Calculated properties

Ba5V4NiO15 in Cmmm; PBE+U; net spin moment 0.2 μ_B/atom
tetragonal RuNi₃Cu₄ in P-4m2, No. 115; HSE06 hybrid DFT; net spin moment 0.5 μ_B/atom
monoclinic CuP₂CrSe₆ in C2, No. 5; r2SCAN meta-GGA; net spin moment 0.3 μ_B/atom
orthorhombic NiTa₂O₆ in Cmmm, No. 65; PBEsol+U (remark: not the ground state); net spin moment 0.2 μ_B/atom
tetragonal Fe₂InSi in P4/mmm, No. 123, magnetic moments reversed on every other (110) plane; PBEsol+SOC; net spin moment 0.0 μ_B/atom
orthorhombic CuF₂ in Cmce, No. 64; DFT-LDA (remark: not the ground state); net spin moment 0.2 μ_B/atom
tetragonal NbCoSe₂ in P-4m2, No. 115, (001)-plane biaxial strain: +3.6%; rVV10; net spin moment 0.1 μ_B/atom
orthorhombic CaCoF₅ in Immm, No. 71; DFT (PBEsol) (remark: doubtful: it relaxed to a cell whose proportions differ from the given one's by over 8%); net spin moment 0.0 μ_B/atom
hexagonal LaGdNi₄Ga₂ in P-6m2, No. 187, under an applied pressure of 4 GPa; HSE06 hybrid DFT; net spin moment 0.9 μ_B/atom
trigonal Fe₃CoPdMn in P3m1, No. 156, under an applied pressure of 10 GPa; DFT-LDA; net spin moment 2.0 μ_B/atom
triclinic TaVTi₂Se₈ in P-1, No. 2; HISS; net spin moment 0.2 μ_B/atom
tetragonal TiNiCo₆ in P4/mmm, No. 123, P4/mmm-type order, 67% pairs of dissimilar atoms; N12; net spin moment 1.0 μ_B/atom
Co2ScO6 in P-31m; r2SCAN meta-GGA; net spin moment 0.3 μ_B/atom
hexagonal CrPdP in P-62m, No. 189, ↑↑↓; OFR2; net spin moment 0.3 μ_B/atom
triclinic Co₄Pt₆Ni₂CuAu₃ in P1, No. 1; DFT-LDA; net spin moment 0.6 μ_B/atom
rhombohedral SrBiFeSnO₆ in R3, No. 146, at the lattice parameters of SrBiFeTiO₆; HSE06 hybrid DFT; net spin moment 0.5 μ_B/atom
orthorhombic CsLiFeS₂ in Cmme, No. 67, ↑↑↓; WC; net spin moment 0.3 μ_B/atom
tetragonal VFe in P4/nmm, No. 129; r2SCAN-L (remark: doubtful); net spin moment 0.7 μ_B/atom; vs lab value: VFe (CuZn type, Pm-3m): saturation moment per atom = 0.49 μB (0 K, ordered state)
cubic Cu₄P₆N₁₂O in I-43m, No. 217; r2SCAN+D4; net spin moment 0.2 μ_B/atom
Co4PdSi5 in P4/m; DFT (PBEsol); net spin moment 0.1 μ_B/atom
tetragonal CoZr₄N₅ in I4/m, No. 87; HSE06 hybrid DFT (remark: not the ground state); net spin moment 0.2 μ_B/atom
tetragonal GdMnSi in P4/nmm, No. 129, (100)-plane biaxial strain: -1%; r2SCAN meta-GGA; net spin moment 3.2 μ_B/atom; vs lab value: unstrained GdMnSi (P4/nmm): saturation moment per atom = 1.667 μB (magnetisation)
orthorhombic FePd₃Pt₅ in Imm2, No. 44, ferromagnetic; DFT-LDA; net spin moment 0.6 μ_B/atom
cubic CrFeRhGe in F-43m, No. 216; HSE06 hybrid DFT (remark: doubtful: the run may have ended in a false, metastable or unconverged electronic or spin state); net spin moment 1.3 μ_B/atom; vs lab value: CrFeRhGe (alloy, Fm-3m): saturation moment per atom = 0.725 μB (3 K, saturation magnetisation from M-H curve)
monoclinic MnVSe₃ in P2₁/m, No. 11, (001)-plane biaxial strain: +2.25%; rVV10; net spin moment 0.0 μ_B/atom
orthorhombic Li₄NiN₂ in Immm, No. 71; r2SCAN+rVV10 (remark: not the ground state); net spin moment 0.3 μ_B/atom
tetragonal NpGa₃ in P4/mmm, No. 123, under uniaxial strain of +0.75% in the [110] direction; r2SCAN meta-GGA (remark: not the ground state); net spin moment 0.0 μ_B/atom
tetragonal Fe₅CoPd₂Ni₂ in P4/mmm, No. 123, (001)-plane biaxial strain: +1%; HSE06 hybrid DFT (remark: doubtful: it relaxed to a cell whose proportions differ from the given one's by over 8%); net spin moment 2.1 μ_B/atom
monoclinic MnReB₈ in P2/m, No. 10, at the lattice parameters of MnFeB₈; HSEsol; net spin moment 0.1 μ_B/atom
rhombohedral PuO in R-3m, No. 166, under uniaxial strain of +0.8% in the [1-100] direction; HSE06 hybrid DFT (remark: doubtful: the cells may be in different spin or electronic states, so their differences needn't come from the stated change); net spin moment 0.0 μ_B/atom
triclinic Zr₂VTe₄ in P-1, No. 2; DFT (PBEsol); net spin moment 0.0 μ_B/atom
tetragonal Ta₃VO₈ in I-42m, No. 121; HSE06 hybrid DFT; net spin moment 0.3 μ_B/atom